Compound  Symmetry  Theory  V/N [A^3/atom]  measured
NbFeSi  Pnma  r2SCAN meta-GGA  13.9  -
PtIn$_6$Ge$_2$O$_9$  #225  r2SCAN meta-GGA  14.3  volume 14.14 Å³/atom (293 K, diffraction)
Zn$_4$SiTe$_6$  #111  r2SCAN+rVV10  28.9  -
La$_3$ThN$_4$  #160  r2SCAN meta-GGA  18.3  -
CaGdPd6  Pmma  r2SCAN meta-GGA  17.3  -
MgCu2-type BaPd$_2$  -  DFT (PBE)  22.0  -
PbPtCl$_6$  #148  r2SCAN+rVV10  25.1  -
PtTe2  Pbca  r2SCAN+D4  28.4  PtTe2 (P-3m1): volume 24.43 Å³/atom (diffraction)
SrSmAl6  P-6m2  r2SCAN meta-GGA  21.9  -
ThMoB$_4$  #65  r2SCAN meta-GGA  11.4  volume 11.35 Å³/atom (diffraction)
double perovskite Cs$_2$LiLuCl$_6$  -  r2SCAN meta-GGA  28.2  -
MgAl$_2$SiO$_6$  #146  r2SCAN meta-GGA  8.5  -
CaRu3C  Pm-3m  r2SCAN meta-GGA  14.1  -
InOCl  #59  r2SCAN meta-GGA  20.2  -
L12 ScAl3  Pm-3m  r2SCAN meta-GGA  17.1  -
Na$_2$CdS$_2$  #164  r2SCAN meta-GGA  21.2  -